First-principles data

- Tl3AsSe3 (R3m): OFR2 ΔEf -0.3 eV/atom
- osmium sesquisilicide (Pbcn, orthorhombic): r2SCAN+D4 ΔEf -0.5 eV/atom [measured: formation enthalpy = -49.5 kcal/mol (298 K)]
- MnPd (Pm-3m, cubic): r²SCAN ΔEf -0.5 eV/atom
- L21 Ru2MnGe: GGA-PBE ΔEf -0.2 eV/atom
- Ba3P3O10Cl (Pca2_1, orthorhombic): vdW-DF-cx ΔEf -2.8 eV/atom
- GdPd (Cmcm): r2SCANh ΔEf -0.9 eV/atom [measured: formation enthalpy = -165.2 kJ/mol (powder, direct synthesis calorimetry)]
- tongbaite (chrome carbide): r2SCANh ΔEf 0.2 eV/atom [measured: formation enthalpy = -92.1 kJ/mol (298 K)]
- antifluorite potassium telluride: revPBE+D3 ΔEf -1.0 eV/atom
- AlB2-type titanium diboride: PBE+D3 ΔEf -1.1 eV/atom [measured: formation enthalpy = -321.9 kJ/mol, or -1.112 eV/atom (298 K, electromotive force)]
- C15 MgCu2: GGA-PBE ΔEf -0.1 eV/atom [measured: formation enthalpy = -38.09 kJ/mol (calorimetry)]
- B2 LuIr (Pm-3m): HSE ΔEf -1.0 eV/atom [measured: formation enthalpy = -171 kJ/mol (298 K, high temperature calorimetry)]
- Ba2YCu3O7 (Pmmm): RPBE ΔEf -1.7 eV/atom [measured: formation enthalpy = -2660 kJ/mol (solution calorimetry)]
- delta-dinickel silicide: revPBE+D3 ΔEf -0.7 eV/atom [measured: formation enthalpy = -33.6 kcal/mol, or -0.486 eV/atom (δ, orthorhombic)]
- Ni3Sn-type Mg3Cd: r2SCAN0 ΔEf -0.1 eV/atom [measured: formation enthalpy = -22.6 kJ/mol for Mg3Cd (298 K)]
- Heusler Co2MnSi (Fm-3m, cubic): BEEF-vdW, with its ensemble's spread ΔEf -0.4 eV/atom [measured: formation enthalpy = -169.6 kJ/mol, or -0.4394 eV/atom (powder, 298 K, high-temperature direct synthesis calorimetry)]
- Rb4Ge(P2Se6)2 (Pca21): optB86b-vdW ΔEf -0.5 eV/atom
- Heusler Co2FeGa: r2SCAN+D4 ΔEf -0.3 eV/atom [measured: formation enthalpy = -103 kJ/mol (give or take 0.027, at 298 K, by direct synthesis calorimetry)]
- KBOC (R3m, rhombohedral): BEEF-vdW ΔEf -2.4 eV/atom
- NdAlO3 (R-3c): revPBE ΔEf -3.0 eV/atom [measured: formation enthalpy = -1794.1 kJ/mol, or -3.7189 eV/atom (perovskite, 298 K)]
- thorium oxyselenide (P4/nmm, tetragonal): optB86b-vdW ΔEf -3.1 eV/atom
- Sr4V2O4(Se2O5)(SeO3)4 (Fdd2, orthorhombic): DFT-LDA ΔEf -2.1 eV/atom
- Cs5P5Se12 (P-4): r2SCAN-L ΔEf -0.7 eV/atom
- BaSn2S5 (Pccn, orthorhombic): GGA-PBE ΔEf -0.8 eV/atom
- beryllium aluminate (Pnma, orthorhombic): optB86b-vdW ΔEf -3.2 eV/atom [measured: formation enthalpy = -2300.8 kJ/mol (chrysoberyl, 298.15 K)]